Computed values

## hexagonal BiTeF (space group P6₃mc)
AM05 results
volume: 28 Å³/atom

## InGaAl2N4 (space group P-42m), at 2.5 GPa
N12 results
volume: 11 Å³/atom

## trigonal Pb₄CdSnS₆ (space group P3̄m1)
DFT (PBEsol) results
volume: 24 Å³/atom

## SnGeSi4 (space group P3m1), at 4 GPa
PET-OMat-S (machine-learned potential) results
volume: 22 Å³/atom

## trigonal RbLi₅Bi₂ (space group P3m1)
r2SCAN meta-GGA results
volume: 28 Å³/atom

## MgCu2O3 (space group Pmmn)
HSE03 results
volume: 10 Å³/atom
experiment: volume = 9.94 Å³/atom (diffraction)

## trigonal Sc₆Sn₂O (space group P3̄m1)
DFT (PBEsol) results
volume: 19 Å³/atom

## ZrNi2P2 (space group I4/mmm)
MACE-MPA-0 (machine-learned potential) results
volume: 13 Å³/atom

## tetragonal Ta₃S₂ (space group I4/mmm)
r2SCAN+D3(BJ) results
remark: doubtful: two programs disagree under rVV10
volume: 17 Å³/atom
experiment: Ta3S2 (Aem2): volume = 18.05 Å³/atom (diffraction)

## tetragonal SrGaAlS₄ (space group P4/nbm)
vdW-DF3-opt1 results
volume: 23 Å³/atom

## orthorhombic Ti₆Mn₃TlIn₂ (space group Cmmm)
MACE-MPA-0 (machine-learned potential) results
remark: doubtful: it relaxed to a cell whose proportions differ from the given one's by over 8%
volume: 16 Å³/atom

## tetragonal InScCu₂O₂Te₂ (space group P4mm), at a pressure of 15 GPa
DFT (PBEsol) results
volume: 15 Å³/atom

## orthorhombic ScAlSn (space group Cmcm)
DFT (PBEsol) results
volume: 21 Å³/atom

## tetragonal CuGa₂AsS₂ (space group I4̄m2)
HISS results
volume: 20 Å³/atom

## trigonal Ce₂N₂Se (space group P3̄m1), ε_biax = -1% in the (0001) plane
r2SCAN+rVV10+SOC results
volume: 18 Å³/atom

## cubic MgNi₂Al (space group Fm3̄m)
AM05 results
volume: 13 Å³/atom

## cubic ScAuZn₂ (space group Fm3̄m)
r2SCAN meta-GGA results
volume: 16 Å³/atom

## orthorhombic Ba₂GaSi₃ (space group Pmm2)
HISS+SOC results
volume: 25 Å³/atom

## rhombohedral CdIn₂PbO₆ (space group R3)
r2SCAN meta-GGA results
volume: 13 Å³/atom

## Hf2GeN (space group P63/mmc)
LAK results
volume: 15 Å³/atom

## rhombohedral CrF₆ (space group R3̄), at a pressure of 4 GPa
DFT-LDA results
volume: 10 Å³/atom

## HfTaSi2C4 (space group P3m1)
MS-PBEl results
volume: 13 Å³/atom

## orthorhombic KRb₃H₄Po₄ (space group Imm2)
r2SCAN meta-GGA results
volume: 33 Å³/atom

## orthorhombic Y₂Pt₂Ag (space group Immm)
BEEF-vdW results
remark: doubtful: it relaxed to a cell whose proportions differ from the given one's by over 8%
volume: 22 Å³/atom

## monoclinic InAl₃AsSb₃ (space group Cm), ε_biax = +1% in the (001) plane
HSE06 hybrid DFT results
volume: 29 Å³/atom

## hexagonal GaAg₃ (space group P6̄m2)
DFT-LDA results
volume: 16 Å³/atom

## MnPtNi4 (space group Cmmm), +0.75% uniaxial strain along [100]
DFT (PBEsol) results
volume: 12 Å³/atom

## Zn5In2S8 (space group I-4m2)
r2SCAN meta-GGA results
volume: 22 Å³/atom

## orthorhombic Sc₂CdGa (space group Immm)
r2SCAN meta-GGA results
volume: 20 Å³/atom

## orthorhombic GaTaO₄ (space group Pnc2)
DFT (PBEsol) results
volume: 11 Å³/atom

## scheelite LaNbO₄, uniaxial strain ε = +1.5% along [001]
DFT (PBEsol) results
volume: 14 Å³/atom
experiment: unstrained LaNbO4 (C2/c): volume = 13.85 Å³/atom (diffraction)

## tetragonal Ti₄RhAu (space group P4/mmm)
r2SCAN+SOC results
volume: 16 Å³/atom